GGA-PBEsol gives ferroelectric LiTaO3 (R3c) an atomic volume of 10.5 A^3/atom. In experiments on it, the volume is 10.57 Å³/atom (293 K, diffraction). mBEEF predicts that CsCl-type plutonium telluride has an electronic DOS in a window of about ±0.2 eV centered on the Fermi energy of 1.238 states/eV per atom, a mean carrier speed at the Fermi energy of 1.152 10⁵ m/s, a spin polarisation of the electronic states near the Fermi level of 100 % and a maximum site-projected spin moment of 5.733 μB. GGA-PBEsol predicts that ordered Fe7Al0.5Ga0.5 (Cmmm) has an electronic DOS in a window of about ±0.4 eV centered on the Fermi energy of 0.942 states/eV per atom, a spin polarisation of the electronic states near the Fermi level of 3.94 %, a VRH shear modulus G of 89.21 GPa, an E_Hill of 230.5 GPa, a maximum site-projected spin moment of 2.344 μB and a Hill-averaged Poisson ratio of 0.292. r²SCAN predicts that Al2O4Sn (Cmcm) has a conduction-band effective mass of 0.54 m0. PET-MAD-S 1.6+D3(BJ) (machine-learned potential) gives C9H6FeO8 (P-1) (at 1.5 GPa) (remark: without LO-TO splitting) an ω_max(Γ) of 3201 cm⁻¹. HSE06 predicts that AsGeNi5 (P4/mmm) has an atomic volume of 11.8 A^3/atom. HSE06+D3 gives C8H12S4 (P-1) (at 1 GPa) an atomic volume of 10.4 A^3/atom. N12 gives Ca2O4Ti (P4122) (remark: doubtful: it includes the strain energy of another functional's geometry) a ΔE_f of -3.00 eV per atom.